When SiC (24-layer polytype, R3m) is measured, the volume is 10.37 Å³/atom (diffraction). Calculations on 4H-SiC with PBEsol yield an atomic volume of 10 Å^3/atom.
Calculations on AlGaZnO4 (R3m) with mBJ yield a calculated smallest valence-to-conduction band gap at the same k-point of 3.416 eV.
Calculations on K2SbNbO6 (Pmm2) with PBEsol yield a m_e* of 0.25 m₀.
With r2SCAN, we obtain for Co2Mn2O7 (Fdd2) a calculated E_CBM − E_VBM over the mesh k-points only (may exceed the true E_g, taken as 0 if below 0.1 eV) of 0.47 eV.
Calculations on a 2D sheet of Zr2Se3S3 with PBE+SOC (remark: doubtful) yield an ionization potential of 5.7 eV.
Calculations on AuCo4InS8 (F-43m) (P = 4 GPa) with PBE yield a cell parameter a of 9.709 Å, a D_calc of 5.835 g/cm3 and an average nearest-neighbor distance of 2.273 Å.
With rigid-ion Morse (force field), we obtain for ScAl3O6 (P-3m1) (P = 12 GPa) an atomic volume of 9 Å^3/atom.
With LDA, we obtain for Hf2CN (C2/m) (using the Nb2CN cell parameters) an electronic density of states near the Fermi level (within about 0.2 eV) of 0.208 states/eV per atom.
With r2SCAN+rVV10, we obtain for MgCr2S4 (Fd-3m) (at 5 GPa) a K_0 of 114 GPa.
With r2SCAN, we obtain for Mo3Ir (Pm-3n) (-0.75% biaxial strain in the (110) plane) an atomic volume of 15 Å^3/atom.
In the lab, SiO2 (amorphous) shows an electron mass of 0.5 m_e (film, tunnelling effective mass, thermally grown thin oxide, Fowler-Nordheim tunnelling). Calculations on SiO2 (P6222) (+2% biaxial strain in the (11-20) plane) with PBE yield a m_e* of 0.51 m₀.
Calculations on tetragonal HfO2 (+3% (001) biaxial strain) with PBE (remark: doubtful) yield a hole eff. mass (directional harmonic avg.) of 1.388 m₀.
With PBE, we obtain for Ge3S2Se4 (P3m1) (remark: doubtful) an electronic density of states near the Fermi level (within about 0.2 eV) of 0.187 states/eV per atom.
Calculations on FePtCo6 (P4/mmm) with MACE-MPA-0 (machine-learned potential) yield a G_H of 90.98 GPa, a VRH-averaged elastic modulus E of 235.2 GPa, a c11 of 264.8 GPa, a c12 of 150.4 GPa, a c13 of 153.0 GPa and a c33 of 256.7 GPa.
With TPSS, we obtain for TiReFeNi (P4mm) an electronic density of states near the Fermi level (within about 0.2 eV) of 1.114 states/eV per atom, a Fermi velocity averaged over the Fermi surface of 2.005 10⁵ m/s, a near-E_F spin polarization of 1.01 % and a largest on-site spin moment of 1.640 Bohr magnetons.
With PBE+U, we obtain for Cr4Sb2O9 (Pbam) a cell parameter a of 7.941 Å, a b of 8.291 Å and a lattice constant c of 6.172 Å.
With r2SCANh, we obtain for MgGeTi2O6 (R3) a calculated band gap E_g of 2.6 eV.
Calculations on tetragonal rutile SnO2 (uniaxially strained by +3% along [001]) with PBEsol yield an average strain perpendicular to the loading direction of -1.077 %.
Calculations on KCdCO3F (P-6m2) with r2SCAN+rVV10 yield a m_e* of 0.43 m₀.
Calculations on MgZn3O4 (P3m1) (uniaxially strained by -1.6% along [1-100]) with LDA yield a hole eff. mass (directional harmonic avg.) of 0.663 m₀, a strain energy per atom of 1.198 meV atom⁻¹ and a tension-positive uniaxial stress of -1.947 GPa.
Calculations on Cd3Zn2S3Se2 (Cm) with PET-MAD-S 1.6 (machine-learned potential) yield a formation energy per atom of -0.9 eV/atom.
Calculations on Ga7AlP8 (P-4m2) with PBEsol (remark: without LO-TO splitting) yield a highest phonon wavenumber at q = 0 (without LO–TO splitting) of 460 cm-1.
With PET-OMat-S (machine-learned potential), we obtain for CuPdSn (I4/mmm) a formation energy per atom of -0.3 eV/atom.
When unstrained AlP (F-43m) is measured, the electronic permittivity is 7.54. When unstrained AlP (zincblende, F-43m) is measured, the refractive index is 3 (300 K). Calculations on AlP (F-43m) (using the AlAs cell parameters) with PBE yield an ε_∞ (isotropic average) of 8.566, a direction-averaged n(0) of 2.927 and a double refraction (n_e − n_o) of 0.000.
Calculations on SiSn (Pm-3m) with SCAN (remark: doubtful: it includes the strain energy of another functional's geometry) yield a formation energy per atom of 0.7 eV/atom.
Calculations on double perovskite Cs2KInF6 (applied [110]–[001] shear of +3%) with PBE yield a strain energy per atom of 0.687 meV atom⁻¹ and a τ of 0.337 GPa.
Calculations on Sn3GeO8 (P2) with PBE yield an atomic volume of 12 Å^3/atom.
Calculations on SnSi3CGe3 (Pmm2) (-3.6% biaxial strain parallel to (001), zero out-of-plane strain) with rSCAN yield an electronic density of states near the Fermi level (within about 0.2 eV) of 0.113 states/eV per atom.
Calculations on CdPbS2 (P4/mmm) (at 4 GPa) with LDA yield a lowest zone-center optical phonon frequency (negative if imaginary) of 46.45 cm-1.
Calculations on SnSiO4 (P-3m1) with r2SCAN (remark: doubtful: it includes the strain energy of another functional's geometry) yield a formation energy per atom of -2.0 eV/atom.
Calculations on NaAuCl2 (Amm2) (at 1 GPa) with PBEsol yield a b of 3.593 Å, a D_calc of 5.829 g/cm3, an average nearest-neighbor distance of 2.639 Å, a shortest Na–X distance (X in the first shell) of 2.704 Å and a (V − V_0)/V_0 of -3.434 %.
Calculations on Sc3GaC (Pm-3m) with PBEsol yield a lowest zone-center optical phonon frequency (negative if imaginary) of 134.6 cm-1.